Computed values

hexagonal Th3Mg2Si3 [P63/mcm, No. 193] | r2SCAN | mean atomic volume 24.3 Å³/atom
monoclinic LiGaSi2N4 [Pc, No. 7] | r2SCAN | mean atomic volume 9.9 Å³/atom
KBaSCl [R3m] | vdW-DF-cx | mean atomic volume 32.4 Å³/atom
monoclinic Nd2Ti2O7 [P21, No. 4] | PBEsol | mean atomic volume 12.2 Å³/atom; vs experiment: volume 12.26 Å³/atom (293 K, diffraction)
hexagonal Th3IrPt2Ga3 [P-62m, No. 189] | r2SCAN | mean atomic volume 21.1 Å³/atom
cubic Rb2MgSnF6 [Fm-3m, No. 225] | r2SCAN+rVV10 | mean atomic volume 16.3 Å³/atom
trigonal Sc6Rh30Ge19 [P-3, No. 147] | r2SCAN | mean atomic volume 15.3 Å³/atom
cubic Li2MgBi [Fm-3m, No. 225] | r2SCAN | mean atomic volume 20.8 Å³/atom
rock-salt NaH | r2SCAN+rVV10 | mean atomic volume 13.6 Å³/atom; vs experiment: volume 14.53 Å³/atom (diffraction)
orthorhombic SrBeF4 [Pna21, No. 33] | r2SCAN | mean atomic volume 12.2 Å³/atom
Sn3Se2S4 [C2/m] | r2SCAN+rVV10 | mean atomic volume 24.2 Å³/atom
LiGaCl4 [I-4] | r2SCAN | mean atomic volume 27.0 Å³/atom
Ta2WH2 [I4/mmm] | r2SCAN | mean atomic volume 11.5 Å³/atom
rhombohedral Ti4NbN5 [R-3m, No. 166] | r2SCAN | mean atomic volume 9.7 Å³/atom
orthorhombic Ba(SeH)2 [Pnma, No. 62] | r2SCAN+rVV10 | mean atomic volume 25.5 Å³/atom
BaCu2 [I41/amd] | r2SCAN | mean atomic volume 24.4 Å³/atom
hexagonal CsSb4O6I [P6/mmm, No. 191] | r2SCAN+rVV10 | mean atomic volume 23.1 Å³/atom
orthorhombic InIO4 [Cmcm, No. 63] | r2SCAN+rVV10 | mean atomic volume 13.3 Å³/atom
rhombohedral Cs4Na3Ac7O14 [R-3m, No. 166] | r2SCAN | mean atomic volume 20.5 Å³/atom
tetragonal Co2B [I4/mcm, No. 140] | r2SCAN | mean atomic volume 8.6 Å³/atom; vs experiment: volume 8.85 Å³/atom (diffraction)
Ca(OH)2 [P-3m1] | r2SCAN+rVV10 | mean atomic volume 10.5 Å³/atom; vs experiment: volume 11.04 Å³/atom (diffraction)
orthorhombic Na4In2H [Cmmm, No. 65] | r2SCAN | mean atomic volume 23.9 Å³/atom
gillardite (Cu3Ni(OH)6Cl2) | r2SCAN | mean atomic volume 10.3 Å³/atom
rhombohedral Ba2Ir2I [R-3m, No. 166] | PBE | mean atomic volume 32.8 Å³/atom
pharmacolite (CaHAsO4·2H2O) | r2SCAN+rVV10 | mean atomic volume 9.7 Å³/atom; vs experiment: volume 10.11 Å³/atom (diffraction)
NaIrSn4 [I4/mcm] | r2SCAN | mean atomic volume 24.6 Å³/atom
monoclinic Cs2KSc3Zr2S10 [Cm, No. 8] | r2SCAN+rVV10 | mean atomic volume 27.0 Å³/atom
orthorhombic Pd6Be [I222, No. 23] | r2SCAN | mean atomic volume 14.4 Å³/atom
orthorhombic RbVTeO6 [Ima2, No. 46] | r2SCAN+rVV10 | mean atomic volume 13.9 Å³/atom
rhombohedral KTaCl6 [R-3, No. 148] | r2SCAN+rVV10 | mean atomic volume 28.4 Å³/atom
tetragonal Cu2GaAlS4 [I-4, No. 82] | r2SCAN | mean atomic volume 18.5 Å³/atom
triclinic Sn2SiSF6 [P1, No. 1] | r2SCAN+rVV10 | mean atomic volume 16.7 Å³/atom